Pb3GeO4 in Cm / rev-vdW-DF2 / energy of formation: -1.2 eV per atom
SnSi2 in I-4m2 / DFT (r2SCAN) / shear modulus (Hill average): 48.70 GPa / Young's modulus (Hill average): 119.4 GPa / elastic constant C11: 144.3 GPa / elastic constant C12: 24.46 GPa / elastic constant C13: 48.62 GPa
ordered GaTe0.5Se0.5, 2D slab, +1.5% uniaxial strain along the shortest lattice vector / DFT-PBE (remark: doubtful) / ionization potential: 5.6 eV
ReSeTe, 2D slab / DFT-PBEsol (remark: doubtful: the cell's symmetry or starting geometry may have kept it from a lower structure) / density of states within about 0.2 eV of the Fermi level: 0.890 states/eV per atom
SrAl2PbO6 in R32 / SCAN (remark: doubtful: it includes the strain energy of another functional's geometry) / energy of formation: -2.6 eV per atom
NiN6H12O4 in C2/m / rev-vdW-DF2 / calculated band gap: 0.9 eV
Lu3In2As5 in C2/m / SevenNet-l3i5 (machine-learned potential) / lowest optical phonon at the zone centre (negative if imaginary): 43.03 cm⁻¹
wurtzite InN in P63mc / CHGNet 0.3.0 (machine-learned potential) / bulk modulus: 94 GPa [measured: bulk modulus = 125 GPa (wurtzite, X-ray diffraction)]
CoAgAlAs in Pm / PET-OMat-S (machine-learned potential) / energy of formation: 0.0 eV per atom
ordered In0.125Ga0.625Al0.25Se in P3m1 / PET-OMAD-S+D3(BJ) (machine-learned potential) / volume: 24 Å³ per atom
LiBGeO4 in I-4 / DFT (r2SCAN) / calculated band gap: 5.2 eV
AgO in P42/mmc / SevenNet-l3i5 (machine-learned potential) / shear modulus (Hill average): 9.18 GPa / Young's modulus (Hill average): 26.79 GPa / elastic constant C11: 115.8 GPa / elastic constant C12: 84.54 GPa / elastic constant C13: 107.6 GPa / elastic constant C33: 200.3 GPa
NaHgNiF6 in P-31c / PBE+U / net moment: 0.0 μB per atom
ordered In0.5Ga0.5P0.25As0.5Sb0.25 in Pmm2, -1.6% strain applied along the [001] axis / revPBE+D3(BJ) / volume: 26 Å³ per atom
AlPS2Te2 in C2 / hybrid DFT (HSE06) / calculated band gap: 1.1 eV
CaMgTa2N4 in I-4m2, -0.75% biaxial strain in the (001) plane / PET-OMat-S (machine-learned potential) / volume: 11 Å³ per atom
CdZn2S2Se in I-4m2, +2% strain applied along the [100] axis / CHGNet 0.3.0 (machine-learned potential) / energy relative to the unstrained cell: 1.307 meV/atom / uniaxial stress, positive in tension: 0.867 GPa
LaYO3 in P3m1, 10 GPa / LDA (VWN) / calculated band gap: 4.0 eV
MgTiSe3 in Cm / hybrid DFT (HSE06) / calculated smallest direct gap: 0.504 eV
marcasite-type FeSe2 in Pnnm, -1.2% uniaxial strain along [010] / GW (G0W0 from PBE) (remark: doubtful) / calculated smallest direct gap: 0.689 eV
GeSi2N4 in Cc, uniaxial strain ∥ [100]: +1.6%, transverse dimensions constant / HSE06@PBE / calculated smallest direct gap: 4.699 eV
MgCdZnO3 in P3m1, (11-20) biaxial strain, ε_∥ = +2%, ε_⊥ = 0 / DFT-PBEsol (remark: doubtful) / calculated band gap: 0.8 eV
La3Co2Ga2 in Pbcm / DFT-PBE / largest spin moment on one atom: 0.000 μB
ScYO3 in R-3, cell parameters taken from ScInO3 / SevenNet-0 (machine-learned potential) / bulk modulus: 192 GPa
SnPbGe2 in P-4m2, -0.75% strain applied along the [100] axis / PBE+D3(BJ) (remark: doubtful) / density of states within about 0.2 eV of the Fermi level: 0.131 states/eV per atom
Cu3CTe in Pmmm / PET-OMAD-S (machine-learned potential) / bulk modulus: 101 GPa
InGaS2 in P-3m1 / PET-OMAD-S+D3(BJ) (machine-learned potential) / bulk modulus: 39 GPa
PdPt5Ge3 in Amm2, 4 GPa / DFT-PBEsol / longest distance from Ge to its first shell of neighbours: 2.713 Å / change in volume: -1.825 %
antiperovskite Sc3InN in Pm-3m / DFT-PBEsol / volume: 17 Å³ per atom [measured: volume = 17.60 Å³/atom (diffraction)]
Ti3GeS4O in P-6m2 / LAK (remark: doubtful: it includes the strain energy of another functional's geometry) / energy of formation: -1.1 eV per atom
Cs2HBr in P4/mmm / SCAN / energy of formation: -1.2 eV per atom
Se2MoO9 in Cmmm / DFT-PBEsol / density: 4.204 g/cm³ / mean distance to the nearest neighbour: 1.817 Å / lattice constant a: 6.906 Å / lattice constant b: 12.34 Å / lattice constant c: 3.689 Å / mean distance from the Se site to its 6 nearest neighbours: 1.826 Å